r2SCAN+rVV10 gives AgAsS2 in P21/c a V/N of 23 Å³ per atom. When AgAsS2 (R-3) is measured, the volume is 21.44 Å³/atom (diffraction).